Computed values

We ran B1WC on MgCuGaTe3 (Cm) (using the MgCuInTe3 cell parameters) and found that its calculated minimum direct band gap is 1.069 eV. When LaY4AlO9 (Cm) is calculated with ωB97X, the calculated minimum direct band gap is 10.37 eV. We ran GW (G0W0@r2SCAN) on AsNi2GaO6 (R3) and found that its calculated minimum direct band gap is 2.638 eV. When Na4K2I5Cl (C2/m) (on the lattice of Na4Ag2I5Cl) is calculated with AM05, the calculated minimum direct band gap is 3.875 eV. When C9H7P3 (P-1) (+2% biaxial strain parallel to (001)) is calculated with SCAN+rVV10, the calculated minimum direct band gap is 1.444 eV. We ran DFT (LDA) on Sr2ScAuO6 (Fm-3m) and found that its calculated minimum direct band gap is 1.620 eV. We ran DFT-HSE06 on CuAgGa4As2Te4 (C222) and found that its calculated minimum direct band gap is 0.711 eV. We ran DFT-HSE06 on Al2F3 (C2/m) (using the In2F3 cell parameters) and found that its calculated minimum direct band gap is 1.690 eV and its median of the optical transition energies is 2.022 eV. When Mg3SnSe2Te2 (R3m) (+1.2% biaxial strain parallel to (11-20)) is calculated with DFT-HSE06, the calculated minimum direct band gap is 1.742 eV. When Sc2VAsO8 (I-4) (+2% uniaxial strain along [001]) is calculated with DFT-HSE06, the calculated minimum direct band gap is 4.390 eV, the E_strain is 1.990 meV per atom and the applied uniaxial stress (σ > 0 for tension) is 3.265 GPa. When Ba2La2O5 (P2_1/c) ((001) biaxial strain, ε∥ = +1.5%, ε⊥ = 0) is calculated with PBE0, the calculated minimum direct band gap is 5.960 eV. When PbGe2Br6 (C2/m) is calculated with GLLB-SC (remark: doubtful: the cells may differ in a second way, such as a distortion that only some of them made, so their differences needn't come from the stated change), the calculated minimum direct band gap is 5.385 eV. We ran DFT-HSE06 on Pb3CdTe4 (R-3m) (-2.4% biaxial strain in the (0001) plane) and found that its calculated minimum direct band gap is 1.252 eV, its direction-averaged hole mass mh (harmonic mean) is 0.238 mₑ, its E_strain is 8.104 meV per atom and its average in-plane stress (tensile positive) is -1.673 GPa. When Na2LiWO3F3 (R3) is calculated with HLE16, the calculated minimum direct band gap is 4.511 eV. We ran DFT-HSE06 on MgSnF6 (magnesium hexafluorostannate) (P312) and found that its calculated minimum direct band gap is 7.601 eV, its Hill shear modulus is 35.69 GPa, its polycrystalline Young's modulus (Hill) is 86.03 GPa, its C11 is 76.36 GPa, its C12 is 24.95 GPa and its C13 is 32.83 GPa. When Pb2ZnO2Cl2 (C2/m) (+1.5% biaxial strain parallel to (001)) is calculated with DFT-HSE06, the calculated minimum direct band gap is 3.574 eV. When AgNaAl2Te4 (I-4) (on the lattice of AgCuAl2Te4) is calculated with DFT-HSE06, the calculated minimum direct band gap is 2.976 eV. We ran DD-RSH-CAM on monoclinic hafnium(IV) oxide (P2_1/c) ([010], [001] shear strain component = +1.5%) and found that its calculated minimum direct band gap is 6.794 eV. In the lab, unstrained HfO2 (monoclinic, P21/c) shows a smallest direct gap of 5.61 eV (powder, 300 K, diffuse reflectance). When Be2Mg5ZnS8 (C2) is calculated with DD-r2SCANH, the calculated minimum direct band gap is 5.166 eV. We ran RS-DDH on Ag3TlZrS4 (P-43m) and found that its calculated minimum direct band gap is 3.735 eV. We ran DFT-HSE06 on As2O3 (arsenious oxide) (P6_3mc) and found that its calculated minimum direct band gap is 3.196 eV. When As2O3 (monoclinic, P21/c) is measured, the band gap is 4.0 eV. We ran DFT-PBEsol on ordered Sr2NBr0.5I0.5 (R-3m) and found that its calculated minimum direct band gap is 1.842 eV. When Ba2ZrS2Te2 (I4/mmm) is calculated with DFT-HSE06, the calculated minimum direct band gap is 0.606 eV. When KAu2P (I-42d) ((001) biaxial strain, ε∥ = +1.5%, ε⊥ = 0) is calculated with B3LYP, the calculated minimum direct band gap is 1.876 eV.